First-principles data

Calculations on cubic palladium diselenide (+3.6% [110]/[001] shear strain) with PBEsol+D3(BJ)-ATM yield a theoretical bandgap of 0.00 eV. Measurements on PdSe2 (orthorhombic, Pbca) find a band gap of 0.4 eV (polycrystal, thermal gap, p-type). Calculations on In2Au (Pnma, #62) ((010) biaxial strain, ε = +2%) with r2SCAN meta-GGA yield a maximum first-shell In–neighbour separation r_max of 3.683 angstrom and an out-of-plane strain ε⊥ for the (010) orientation of -2.530 %. With r2SCAN meta-GGA, we obtain for Ti3Ru2Ir (I4/mmm) (+1.2% biaxial strain in the (001) plane) an average volume per atom of 14.8 Å3/atom. With DFT-LDA, we obtain for BiCsSSe (R3m, #160) ((0001) biaxial strain, ε = -1.6%) an average volume per atom of 29.9 Å3/atom. With HSE06+D3, we obtain for PbCa2Br6 (P-31m, #162) an elastic stiffness coefficient c33 of 11.43 GPa, an elastic stiffness coefficient c44 of 3.05 GPa and a polycrystalline Poisson's ratio ν (Hill average) of 0.273. Calculations on Ti2CoPd2Si4 (P-3m1) (+1.6% uniaxial strain along [11-20]) with PBEsol+DMFT yield a largest lasting magnetic moment of any d shell in the paramagnetic regime of 0.191 μ_B, a maximum instantaneous local moment of a d shell of 1.629 μ_B and a quasiparticle mass enhancement of 1.159. Calculations on ScNaS2 (P63/mmc, #194) with r2SCAN meta-GGA yield an average volume per atom of 20.3 Å3/atom. With r2SCAN meta-GGA, we obtain for Cd4AtI7 (Cm, #8) (remark: doubtful) a conduction-band effective mass of 0.44 m_0. Calculations on Ge2SnS2Te (P3m1, #156) with HSE06 hybrid DFT yield a theoretical bandgap of 0.57 eV. With SOGGA11, we obtain for Co6Ag (C2/m) an electronic DOS in a window of about ±0.2 eV centered on the Fermi energy of 1.185 states/eV per atom, an electron spin polarization in an energy window around EF of -72.40 % and a max. atomic spin moment ms of 1.653 μ_B. With DFT (PBEsol), we obtain for In4AuNi2 (R-3m, #166) a formation energy per atom of -0.14 eV per atom. Calculations on TiSeS4 (P2/m, #10) with PET-OMAD-S+D3(BJ) (machine-learned potential) (remark: doubtful: it relaxed to a cell whose proportions differ from the given one's by over 8%) yield an average volume per atom of 18.2 Å3/atom. Calculations on Cd2Ag3PO6 (C2/m, #12) with r2SCAN meta-GGA yield a mean distance d_avg of the 6 nearest atoms from the P site of 1.740 angstrom. With DFT-LDA, we obtain for B2 iron monosilicide ((111) biaxial strain, ε = +0.5%) (remark: doubtful: the k-mesh, or the interpolation on it, may be too coarse) an electronic DOS in a window of about ±0.2 eV centered on the Fermi energy of 0.354 states/eV per atom and a Fermi velocity averaged over the Fermi surface of 1.727 10⁵ m/s. With HSE06 hybrid DFT, we obtain for chalcopyrite cadmium silicon arsenide (I-42d, #122) ([001] axis strained by +2%, remaining dimensions unchanged) a conduction-band effective mass of 0.08 m_0. Calculations on FeRuSr2Se6 (C2/m, #12) with HSE12 (remark: not the ground state) yield a magnetic moment of 0.47 Bohr magnetons per atom. With HSE06 hybrid DFT, we obtain for NiCo2HfSi5 (P3m1, #156) a theoretical bandgap of 0.00 eV. With SevenNet-0 (machine-learned potential), we obtain for PdAuBaGe2 (I-4m2, #119) an average volume per atom of 22.7 Å3/atom. With SevenNet-0 (machine-learned potential), we obtain for Al2B6N5P3 (P3m1, #156) a min. optical phonon freq. at Γ (imag. as negative) of 71.22 1/cm. Calculations on CH3Cl3Sn (Pnma, #62) (+2.4% [001]/[010] shear strain) with r2SCANh yield a theoretical bandgap of 5.03 eV. With DFT (PBEsol), we obtain for MnRhCoSi (F-43m) a magnetic moment of 1.25 Bohr magnetons per atom. Calculations on calcium indate (CaIn2O4) (R-3m, #166) (in the unit cell of SrIn2O4) with rev-vdW-DF2 yield a theoretical bandgap of 0.65 eV. Experiment gives unstrained CaIn2O4 (orthorhombic, Pnma) a band gap of 3.88 eV (powder, diffuse reflectance). With SevenNet-l3i5 (machine-learned potential), we obtain for Sn4Rh3 (R-3m, #166) a formation energy per atom of -0.39 eV per atom. Calculations on Ga2In4Se5S (P3m1, #156) (at p = 6 GPa) with vdW-DF yield a directionally averaged hole effective mass (harmonic mean) of 0.193 m_0. With r2SCAN meta-GGA, we obtain for HfZr3Pb2As2 (P3m1) a formation energy per atom of -0.76 eV per atom. Calculations on α-cristobalite GeO2 (P41212) with r2SCAN meta-GGA yield a conduction-band effective mass of 0.44 m_0. Calculations on CuAuS (Cmcm, #63) with r2SCAN meta-GGA yield an electronic DOS in a window of about ±0.4 eV centered on the Fermi energy of 0.056 states/eV per atom. Calculations on Pt5ScSb (P4/mmm, #123) with PBEsol+SOC yield an electronic DOS in a window of about ±0.2 eV centered on the Fermi energy of 0.177 states/eV per atom. Calculations on InMnTa2 (P4/mmm, #123) with DFT (PBEsol) yield an electronic DOS in a window of about ±0.2 eV centered on the Fermi energy of 0.681 states/eV per atom, a G_VRH of 71.40 GPa, a Young's modulus (Voigt–Reuss–Hill average) of 188.4 GPa, an elastic stiffness coefficient c11 of 379.8 GPa, an elastic stiffness coefficient c12 of 85.20 GPa and an elastic stiffness coefficient c13 of 96.72 GPa. Calculations on SnGe2C3Si2 (P1, #1) ((001) biaxial strain, ε = -1.2%) with r2SCAN meta-GGA yield an energy relative to the unstrained structure of 3.654 meV atom⁻¹ and a half-trace of the in-plane stress tensor (compression negative) of -3.376 GPa. Calculations on Ti3Al (P63/mmc) (+1.8% shear strain between [1-100] and [0001]) with r2SCAN+rVV10 yield an energy relative to the unstrained structure of 1.154 meV atom⁻¹ and a stress in shear of 1.244 GPa. Calculations on Lu2Pb2O5 (P4/mmm, #123) with HISS+SOC (remark: without LO-TO splitting) yield a highest phonon wavenumber at q = 0 (without LO–TO splitting) of 750 1/cm.